According to PBEsol, HfZrGe2O8 (space group I-4) has an elastic stiffness c33 of 330.4 GPa, an elastic stiffness c44 of 76.23 GPa, a polycrystalline Poisson's ratio ν (Hill average) of 0.319, a longitudinal sound speed in the polycrystalline material of 6.962 km s⁻¹, a speed of sound (shear waves, polycrystal) of 3.590 km s⁻¹ and a θD^el of 549.3 K.
In experiments on unstrained TiNiGa (P-62m), the volume is 14.08 Å³/atom (diffraction). At the r2SCAN level, TiNiGa (space group P-62m) (-0.5% (10-10) biaxial strain) shows a mean atomic volume of 14 Å³/atom.
At the PET-OMat-S (machine-learned potential) level, Na3CuCl4 (space group I-42m) (remark: without LO-TO splitting) shows a highest optical phonon frequency at Γ of 209 cm-1.
At the r2SCAN level, Co3IrNi (space group Cm) shows an average distance from Ir to its 12 nearest neighbors of 2.555 Å and an average distance from Co to its 12 nearest neighbors of 2.540 Å.
Measurements on MnO (Fm-3m) find a band gap of 3.7 eV. At the LDA level, MnO (space group F-43m) shows a calculated bandgap energy of 0.0 eV.
According to LDA, RbCa2Cl5 (space group Immm) ([010]–[100] shear strain: +3.6%) (remark: without LO-TO splitting) has a highest optical phonon frequency at Γ of 283 cm-1.
According to r2SCAN, Mg4HgSTe4 (space group R3m) has a mean atomic volume of 32 Å³/atom.
According to rSCAN, Mg2La2CuAgP4 (space group Cm) (remark: doubtful: it includes the strain energy of another functional's geometry) has an E_form of -1.1 eV per atom.
According to HISS, ZrPt2S2Se4 (space group P3m1) ([11-20]–[1-100] shear strain: +3%) (remark: doubtful) has a calculated minimum vertical band gap of 1.013 eV.
According to PBEsol, AgBaAs (space group P-6m2) has a calculated bandgap energy of 0.0 eV.
At the PET-OMat-S (machine-learned potential) level, Hg6S5Te (space group P3m1) (remark: without LO-TO splitting) shows a highest optical phonon frequency at Γ of 267 cm-1.
At the PBEsol level, CaLa2ZrO6 (space group R3) shows a crystal density of 5.696 g/cm^3, an average nearest-neighbor distance of 2.172 Å, an a of 5.893 Å and an average of the 6 shortest interatomic distances from the Zr site of 2.106 Å.